DFT results

SrAl2O4 (P21), -1.5% biaxial strain in the (100) plane by RS-DDH => calculated electronic band gap 7.58 eV; vs observed: unstrained SrAl2O4 (P21): optical gap = 6.5 eV (onset of fundamental absorption in VUV spectra)
Cr<sub>2</sub>MoAu<sub>12</sub> (I4/m) by PBEsol => calculated electronic band gap 0.00 eV
CuAlTe2 (Pmn21) by PBE0 => calculated electronic band gap 1.63 eV; vs observed: CuAlTe2 (chalcopyrite, I-42d): band gap = 2.06 eV (300 K)
Bi2Ge3O9 (P63/m) by PBEsol+D3 => calculated electronic band gap 2.95 eV